Computed values

PBEsol gives a sheet of CdSn3O4 (+2% uniaxial strain in its plane, at right angles to a shortest lattice vector) (remark: doubtful) an ionization energy of 4.5 eV. GW (G0W0 from PBE) predicts that zinc fluoride (Fm-3m) has a theoretical E_g (direct) of 6.811 eV. Experimentally, ZnF2 (P42/mnm) has a band gap of 7.0 eV. PBEsol gives MnIrCoNi5 (Pmmm) a magnetization M of 1.0 μ_B/atom. PBEsol predicts that Li3LaBi2 (P-3m1) (+2% biaxial strain in the (0001) plane, other dimensions held) has a lowest optical phonon frequency at Γ (imaginary shown as negative) of 61.61 cm-1. SevenNet-l3i5 (machine-learned potential) predicts that TiSi3O8 (Fmm2) has a mean atomic volume of 20 A^3/atom. PBE+D4 gives AlBP2 (P-3m1) a D(E) averaged from about 0.2 eV below to about 0.2 eV above E_F of 0.315 states/eV per atom. PBEsol gives MgCrO2 (P4/mmm) (remark: not the ground state) a mean atomic volume of 10 A^3/atom. SevenNet-0 (machine-learned potential) gives anti-Ruddlesden-Popper Sr4Sb2O a lowest optical phonon frequency at Γ (imaginary shown as negative) of 32.80 cm-1. GFN1-xTB (tight binding) predicts that ordered WS0.25Se1.75 (P3m1) (+2.4% biaxial strain in the (0001) plane, other dimensions held) has a hole effective mass (harmonic mean over directions) of 0.771 mₑ, a strain energy of 13.46 meV/atom and an average in-plane normal stress (+ tensile, − compressive) of 4.602 GPa. PBEsol predicts that In2Al3Sb2As3 (R3m) has a formation energy of -0.2 eV/atom. GW (G0W0 from PBE) predicts that tetragonal lead titanate (P4mm) has a theoretical E_g (direct) of 3.895 eV. r2SCAN gives Mo3ReS4Se4 (P3m1) a D(E) averaged from about 0.4 eV below to about 0.4 eV above E_F of 0.223 states/eV per atom, a spin polarization P close to the Fermi level of 27.26 % and a largest on-site spin moment of 0.570 μ_B. WC gives a sheet of ordered GeS0.5Se0.5 an electron affinity χ of 3.4 eV. PBE+D3(BJ) predicts that W2Mo2S3Se5 (Pm) has a hole effective mass (harmonic mean over directions) of 0.859 mₑ. PET-OMat-S (machine-learned potential) gives Ga5PAsSb3 (R3m) a bulk modulus K of 51 GPa. r2SCAN predicts that CaMn2Sb2 (P-3m1) (at 2 GPa) has a largest on-site spin moment of 4.189 μ_B. Experimentally, CaMn2Sb2 (trigonal CaAl2Si2-type, P-3m1) at ambient pressure has an ordered moment of 2.8 μB (for Mn, neutron diffraction). non-SCC DFTB (tight binding) predicts that beta-quartz silica (-0.8% biaxial strain in the (0001) plane) has a mean atomic volume of 13 A^3/atom. As measured, unstrained SiO2 (P6222) has a volume of 13.23 Å³/atom (diffraction). PBE0@PBE gives KH2PO3S (Cm) (+0.5% biaxial strain in the (010) plane) a theoretical E_g (direct) of 6.802 eV. PBE predicts that fcc titanium (at 2 GPa) has a crystallographic density D_x of 4.651 g/cm^3, an average nearest-neighbor distance of 2.891 Å and a minimum Ti–neighbor distance d_min of 2.891 Å. In experiments on Ti (α, hcp, P63/mmc) at ambient pressure, the density is 4.506 g/cm³ (293 K). rVV10 predicts that In2GaYN4 (Pm) has a theoretical band gap of 0.6 eV. PBE gives ordered Sr0.5Ca0.5O (R-3m) (at 4 GPa) a volumetric strain of -3.852 %. GFN1-xTB (tight binding) predicts that SnSi5Ge6 (C2) (+1% uniaxial strain along [010]) (remark: doubtful) has an electron effective mass m* of 0.30 mₑ. SevenNet-0 (machine-learned potential) gives PdFeCoNi (Pmmm) a formation energy of 0.0 eV/atom. r2SCAN gives cubic perovskite PbVO3 (spins alternating (111) planes) a D(E) averaged from about 0.4 eV below to about 0.4 eV above E_F of 0.456 states/eV per atom and a largest on-site spin moment of 0.484 μ_B.